{"compound": "MoNi3", "space_group": "Pmmn", "method": "r²SCAN+rVV10", "enthalpy of formation [eV atom⁻¹]": -0.1}
{"compound": "CaCo2P2", "space_group": "I4/mmm, no. 139", "method": "r2SCAN", "enthalpy of formation [eV atom⁻¹]": -0.9}
{"compound": "gamma-FeO(OH)", "space_group": "Cmc21", "measured": "formation enthalpy = -549.6 kJ/mol (at 298 K, by acid-solution calorimetry)", "method": "r²SCAN+U+rVV10", "enthalpy of formation [eV atom⁻¹]": -1.5}
{"compound": "YCuTe2", "space_group": "P2/m", "method": "r²SCAN+rVV10", "enthalpy of formation [eV atom⁻¹]": -1.1}
{"compound": "La5PSe4", "space_group": "I4/mmm, no. 139", "method": "r²SCAN+rVV10", "enthalpy of formation [eV atom⁻¹]": -2.2}
{"compound": "tetragonal BaNi2As2", "space_group": "I4/mmm, no. 139", "method": "r2SCAN", "enthalpy of formation [eV atom⁻¹]": -0.7}
{"compound": "YCu4Rh3(SO4)8", "space_group": "C2/m, no. 12", "method": "HSE06", "enthalpy of formation [eV atom⁻¹]": -1.3}
{"compound": "CsTb2Ag3Se5", "space_group": "Cmcm, no. 63", "method": "r²SCAN+rVV10", "enthalpy of formation [eV atom⁻¹]": -1.3}
{"compound": "CaAcIn", "space_group": "P63/mmc, no. 194", "method": "r2SCAN", "enthalpy of formation [eV atom⁻¹]": -0.5}
{"compound": "Heusler Co2TiSn", "space_group": "Fm-3m, no. 225", "measured": "formation enthalpy = -154 kJ/mol (powder, 298 K, high-temperature direct synthesis calorimetry)", "method": "r2SCAN", "enthalpy of formation [eV atom⁻¹]": -0.4}
{"compound": "ordered Y2Te2.5S0.5", "space_group": "C2/m, no. 12", "method": "r²SCAN+rVV10", "enthalpy of formation [eV atom⁻¹]": -1.7}
{"compound": "ordered InAs0.25P0.75", "space_group": "Amm2, no. 38", "method": "HSE06", "enthalpy of formation [eV atom⁻¹]": -0.3}
{"compound": "Li2CdSnSe4", "space_group": "I-42m, no. 121", "method": "r²SCAN+rVV10", "enthalpy of formation [eV atom⁻¹]": -0.9}
{"compound": "ordered Mg0.75Zn0.25Se", "space_group": "P-43m, no. 215", "method": "r²SCAN+rVV10", "enthalpy of formation [eV atom⁻¹]": -1.3}
{"compound": "Lu4Al2O9", "space_group": "P21/c", "method": "r2SCAN", "enthalpy of formation [eV atom⁻¹]": -3.7}
{"compound": "Nb8CrRh23", "space_group": "P4/mmm, no. 123", "method": "r2SCAN", "enthalpy of formation [eV atom⁻¹]": -0.5}
{"compound": "W2Si", "space_group": "I4/mcm, no. 140", "method": "r2SCAN", "enthalpy of formation [eV atom⁻¹]": -0.1}
{"compound": "Zn8GaTi7F48", "space_group": "R-3", "method": "r²SCAN0", "enthalpy of formation [eV atom⁻¹]": -3.3}
{"compound": "Cr3GaC2", "space_group": "P63/mmc, no. 194", "method": "r2SCAN", "enthalpy of formation [eV atom⁻¹]": -0.1}
{"compound": "LiBa2ScO4", "space_group": "P4/mmm, no. 123", "method": "r²SCAN+U", "enthalpy of formation [eV atom⁻¹]": -3.0}
{"compound": "CsLa3O5", "space_group": "Pnma, no. 62", "method": "HSE06", "enthalpy of formation [eV atom⁻¹]": -3.1}
{"compound": "ordered K0.625Na0.375Ta0.375Nb0.625O3", "space_group": "P1, no. 1", "method": "r2SCAN", "enthalpy of formation [eV atom⁻¹]": -2.8}
{"compound": "Cs3BP2", "space_group": "C2/c, no. 15", "method": "HSE06+D3", "enthalpy of formation [eV atom⁻¹]": -0.5}
{"compound": "Li2GeVO5", "space_group": "P4/nmm, no. 129", "method": "r2SCAN", "enthalpy of formation [eV atom⁻¹]": -2.3}
{"compound": "BaTa6O16", "space_group": "Cm, no. 8", "method": "r2SCAN", "enthalpy of formation [eV atom⁻¹]": -3.2}
{"compound": "ι-Ce7O12", "method": "r2SCAN", "enthalpy of formation [eV atom⁻¹]": -3.7}
{"compound": "orthorhombic silver aluminate", "method": "r²SCANh", "enthalpy of formation [eV atom⁻¹]": -2.1}
{"compound": "Y2NpRu3", "space_group": "P4/mmm, no. 123", "method": "r2SCAN", "enthalpy of formation [eV atom⁻¹]": -0.4}
{"compound": "TmBiO3", "space_group": "R3c", "method": "r2SCAN", "enthalpy of formation [eV atom⁻¹]": -2.6}
{"compound": "Ag4CdGe2S7", "space_group": "Cc, no. 9", "method": "r²SCAN+rVV10", "enthalpy of formation [eV atom⁻¹]": -0.4}
{"compound": "ZnHf3N2", "space_group": "P63/mmc, no. 194", "method": "r2SCAN", "enthalpy of formation [eV atom⁻¹]": -1.3}
{"compound": "BaGaN", "space_group": "C2/m, no. 12", "method": "r2SCAN", "enthalpy of formation [eV atom⁻¹]": -0.6}